DFT results

CSe2 (P42/mnm) / r2SCAN+rVV10 (remark: without LO-TO splitting) / highest-frequency Γ mode without LO–TO splitting 1299 cm⁻¹
CoPt7 (Fm-3m), +1% biaxial strain in the (001) plane / HISS (remark: doubtful) / D(E) averaged from about 0.2 eV below to about 0.2 eV above EF 0.431 states/eV per atom / strain energy Es 2.996 meV per atom / average of the two in-plane principal stresses (tension taken as positive) 3.103 GPa
tetragonal Pd6AuCu (P4/mmm), under uniaxial strain of -2.4% in the [001] direction / r²SCAN / mean transverse normal strain 1.062 %
tetragonal Zr2W3TiC6 (P4mm), +2% isotropic strain within the (100) plane / r2SCAN-L / D(E) averaged from about 0.4 eV below to about 0.4 eV above EF 0.390 states/eV per atom
rhombohedral Mo2Se3Te (R3m) / PBEsol+DMFT / calculated bandgap energy 0.5 eV [experimental value: Mo2Se3Te (alloy, P63/mmc): optical gap = 1.42 eV (1 layer, photoluminescence peak)]
trigonal TiSTe (P3m1), +3.6% isotropic strain within the (0001) plane / HSE06+D3(BJ) / calculated lowest direct bandgap 0.390 eV
La6BiSbO6 (Cm) / MACE-MPA-0 (machine-learned potential) (remark: without LO-TO splitting) / highest-frequency Γ mode without LO–TO splitting 423 cm⁻¹
tetragonal Y2BiS2 (I4/mmm) / rMS-RPBEl / D(E) averaged from about 0.2 eV below to about 0.2 eV above EF 0.463 states/eV per atom
trigonal Ti3W3Al2C4 (P3m1) / MACE-MPA-0 (machine-learned potential) / bulk modulus K 258 GPa
cubic NaCdF3 (Pm-3m) / GGA-PBEsol / n(193 nm) 1.479 / optical constant k at λ = 193 nm 0.486 / direction-averaged n(0) 1.497 / birefringence Δn (ne − no) 0.000
Pt2CuAl (P2/m) / LAK / D(E) averaged from about 0.2 eV below to about 0.2 eV above EF 0.427 states/eV per atom / average vF 5.368 10⁵ m/s
monoclinic NaHg2GaS4 (C2) / r²SCAN (remark: doubtful: it includes the strain energy of another functional's geometry) / total energy with respect to the I-42m-ordered phase 23.17 meV per atom